DFT results

Cu₂GaAlSe₄ [Aem2, #39] | HSE06 | computed E_gap: 0.83 eV [measured: CuAl0.5Ga0.5Se2 (alloy): band gap = 2.21 eV (single crystal, 10 K, from A exciton series, wavelength-modulated reflectivity)]
K₂CdGe [Cmcm, #63] | r2SCAN | G_Hill: 9.92 GPa | Hill Young's modulus E_H: 25.06 GPa | Poisson's ratio (Voigt–Reuss–Hill average): 0.262 | polycrystalline longitudinal sound velocity: 3.076 km s⁻¹ | transverse sound velocity v_t of the polycrystalline aggregate: 1.746 km s⁻¹
CaTiPb₂O₆ [P4mm, #99], fixed BaTiPb₂O₆ cell | r2SCAN | mean nearest-neighbour distance: 2.089 Å | average Ca-site bond length (12 nearest neighbors): 2.932 Å
Mg₅PrLu₂ [I4/mmm, #139] | PET-OMat-S (machine-learned potential) (remark: without LO-TO splitting) | highest-frequency Γ mode without LO–TO splitting: 221 cm⁻¹
C₁₈H₁₈Br₂N₂O₂ [P1̄, #2], pressurized to 2 GPa | r2SCAN+D3(BJ) (remark: without LO-TO splitting) | highest-frequency Γ mode without LO–TO splitting: 3410 cm⁻¹
Sc₂Bi₂Sb₂Se₉ [Cm, #8] | HSE06+D3(BJ) | computed E_gap: 1.29 eV
Ti₂Pt₃ [Cmcm, #63] | r2SCAN | mean atomic volume: 15.6 Å3/atom
VMnFeGa [F-43m] | r2SCAN (remark: doubtful) | lowest zone-center optical phonon frequency (negative if imaginary): 162.7 cm⁻¹
NaAg₃HfS₄ [Imm2, #44] | r2SCAN | heat of formation: -0.85 eV atom⁻¹
gamma-Ba₄Ta₂O₉ [P6₃/m, #176], +1.2% uniaxial deformation along [11̄00] | PBEsol | mean atomic volume: 17.4 Å3/atom [measured: unstrained Ba4Ta2O9 (P63/m): volume = 17.83 Å³/atom (diffraction)]
Cd2HfZrN4 [Cmmm] | HISS+SOC | N(E) within ~0.4 eV of E_F: 0.168 states/eV per atom
Ce₂O₂Cl₅ [Cmmm, #65], -2.25% biaxial strain parallel to (010) | PBEsol | N(E) within ~0.2 eV of E_F: 0.588 states/eV per atom | E_strained − E_unstrained: 11.89 meV/atom | mean in-plane normal stress in the tension-positive convention: -3.572 GPa
α-quartz SiO2 [P3221], +4.5% shear strain between [0001] and [11-20] | DD-r2SCANH | computed E_gap: 10.21 eV [measured: unstrained SiO2 (quartz, P3121): band gap = 9.0 eV (approximate)]
K₂Na₂PoSe [P4/nmm, #129] | TASK | computed smallest valence-to-conduction band gap at the same k-point: 3.895 eV
AlSe [Pnnm] | MN12-SX | computed smallest valence-to-conduction band gap at the same k-point: 2.728 eV | median of the energy distribution of optical transitions: 5.962 eV
Pb₃HfTiMnO₉ [P3m1, #156] | PBEsol | hole effective mass m_h* harmonically averaged over directions: 1.044 m_0 | maximum spin magnetic moment on a single atom: 2.611 μB
Hg₂Be₅S₇ [I4̄m2, #119] | PBEsol | m_e*: 0.31 m_0
Co₅Ir [P4/mmm, #123] | SCAN (remark: doubtful: it includes the strain energy of another functional's geometry) | heat of formation: -0.02 eV atom⁻¹
ZrTi₂Se₆ [C2/m, #12], -1% biaxial strain parallel to (001) | r2SCAN+D3(BJ) | N(E) within ~0.2 eV of E_F: 0.138 states/eV per atom | E_strained − E_unstrained: 1.142 meV/atom | mean in-plane normal stress in the tension-positive convention: -0.637 GPa
Li2MnAlO4 [Pmn21] | HSE06 | net magnetic moment μ: 0.50 μB per atom
MgCePd2P2 [P-3m1] | N12-SX | computed E_gap: 0.23 eV
WNi₂Zn₃ [P4/mmm, #123] | PBEsol | lowest zone-center optical phonon frequency (negative if imaginary): 80.36 cm⁻¹
ZnSnAsP [I2₁2₁2₁, #24], +1.2% uniaxial deformation along [100] | evGW@r2SCAN | computed E_gap: 1.12 eV
NaBaCdBi [F-43m] | LAK | hole effective mass m_h* harmonically averaged over directions: 1.050 m_0
YCo2Sb2 [I4/mmm] | PET-OMat-S (machine-learned potential) | bulk modulus: 98 GPa
Y₂Cu₄Pb₅ [I4/mmm, #139] | PET-OMAD-S (machine-learned potential) (remark: without LO-TO splitting) | highest-frequency Γ mode without LO–TO splitting: 183 cm⁻¹
Ga₂O₂ClBr [Pmm2, #25] | DD-PBE0 | computed E_gap: 4.82 eV
Na₅HF₄ [C2/m, #12], +1% biaxial strain parallel to (010), zero out-of-plane strain | PBEsol | E_strained − E_unstrained: 0.363 meV/atom | mean in-plane normal stress in the tension-positive convention: 1.001 GPa
La₂Mn₂O₅ [Pbam, #55], applied [001]–[010] shear of +4.5% | r2SCAN | net magnetic moment μ: 0.89 μB per atom
HfAuGa [P-62m], on the lattice of HfRhGa | MACE-MPA-0 (machine-learned potential) | bulk modulus: 228 GPa
Na2TlSbO4 [I-42m] | SevenNet-l3i5 (machine-learned potential) | lowest zone-center optical phonon frequency (negative if imaginary): 51.56 cm⁻¹
Sc₃Mn₂IrSnGe₂ [Amm2, #38] | PBEsol | N(E) within ~0.2 eV of E_F: 0.713 states/eV per atom | spin polarization ratio near the Fermi energy: -33.26 % | maximum spin magnetic moment on a single atom: 2.580 μB